First-principles data

Formula; Space group; System; experimental value; Functional; Remark; Result
calcite-type InBO3; R-3c; +1% uniaxial strain along [1-100]; -; r²SCAN; -; computed direct gap E_g,dir 3.966 eV
Ca₈Bi₃AsO₂; Amm2; -; -; HSE; -; computed direct gap E_g,dir 1.924 eV
PdS₂O₅; C2/c; -; -; LMBJ; -; computed direct gap E_g,dir 1.677 eV
Mg3MoO6; C2/m; -; -; HSE; -; "computed direct gap E_g,dir 3.190 eV; orientationally averaged effective hole mass (harmonic average) 2.410 mₑ"
MgZn5S4Se2; P3m1; at 3 GPa; -; GW (G0W0@HSE06); -; computed direct gap E_g,dir 3.450 eV
Cs₃SbO₄; Imm2; -; -; HSE; -; computed direct gap E_g,dir 4.395 eV
Cd5SSeTe3; R3m; on the lattice of Hg5SSeTe3; -; GW (G0W0@r2SCAN); -; computed direct gap E_g,dir 1.004 eV
GeSi13; Cm; -1.6% uniaxial strain along [010]; -; HSE06@PBE; -; computed direct gap E_g,dir 1.338 eV
LiN₃; R3̄m; -; -; GGA-PBEsol; -; computed direct gap E_g,dir 4.118 eV
C₃H₅N₃O₄; Cc; -; -; HSE06+D3(BJ); -; computed direct gap E_g,dir 5.234 eV
C₁₈H₁₀Cl₂O₂S₂; P1̄; under 1 GPa; C18H10Cl2O2S2 (P-1) at ambient pressure: optical gap = 2.08 eV (295 K, optical spectroscopy); vdW-DF-cx; -; computed direct gap E_g,dir 1.251 eV
Sc₂Te₂ClBr; Cm; -; -; HSE06+D3; -; "computed direct gap E_g,dir 2.972 eV; orientationally averaged effective hole mass (harmonic average) 0.757 mₑ"
SrB₂PbO₆; R3̄; -; -; CAM-B3LYP; -; computed direct gap E_g,dir 7.374 eV
HfSiO₄; F4̄3m; -; -; DD-RSH-CAM; -; computed direct gap E_g,dir 9.513 eV
Y₂TaN₃O; Immm; -; -; HSE; -; computed direct gap E_g,dir 1.212 eV
BaAgN; C2/c; -; -; HSE12s; -; computed direct gap E_g,dir 1.209 eV
HgCd3SeTe3; Cm; -; -; GGA-PBEsol; doubtful: the gap is so narrow that the bands may be crossed or inverted; computed direct gap E_g,dir 0.071 eV
CsPdO₆Br; P312; (112̄0) in-plane biaxial strain of +1.5%; -; GGA-PBEsol; -; computed direct gap E_g,dir 1.297 eV
I2Br; C2; -0.5% uniaxial strain along [100]; -; HSE06+D3; doubtful: it relaxed to a cell whose proportions differ from the given one's by over 8%; "computed direct gap E_g,dir 2.552 eV; orientationally averaged effective hole mass (harmonic average) 1.510 mₑ; E_strained − E_unstrained 0.068 meV/atom; uniaxial stress (tension positive) -0.025 GPa"
Sn₂Ge₅Te₇; R3̄m; -; -; GGA-PBEsol; doubtful: the gap is so narrow that the bands may be crossed or inverted; computed direct gap E_g,dir 0.051 eV
CuCdAlSe₃; Cm; -; -; HSE; -; computed direct gap E_g,dir 1.384 eV
ordered GeSe₀.₅Te₀.₅; -; ultrathin sheet; -; GW (G0W0@r2SCAN); -; computed direct gap E_g,dir 1.094 eV
K₄AuI₂Cl; P1̄; -; -; HSE; -; computed direct gap E_g,dir 3.577 eV
Pb₂Zn₂SeTe₃; P4̄m2; at the lattice parameters of Cd₂Zn₂SeTe₃; -; PBEsol0; -; "computed direct gap E_g,dir 1.731 eV; median photon energy hν for optical transitions 5.013 eV"